First-principles data

- Hf5 Nb1 Si4 [P4/m, tetragonal]: DFT-r2SCAN shear modulus G 110 GPa, elastic modulus 269 GPa, lateral contraction ratio ν 0.22, ρ 10.4 g cm⁻³, K 157 GPa, A_U 0.25
- scheelite lutetium orthovanadate: DFT-r2SCAN shear modulus G 66.9 GPa, elastic modulus 177 GPa, lateral contraction ratio ν 0.32, ρ 7.09 g cm⁻³, K 164 GPa, A_U 0.44 [measured: LuVO4 (I41/amd): bulk modulus = 147 GPa (powder, high-pressure X-ray diffraction in methanol-ethanol); LuVO4 (zircon-type, I41/amd): density = 6.266 g/cm³ (single crystal, 296 K, X-ray density, single-crystal X-ray diffraction)]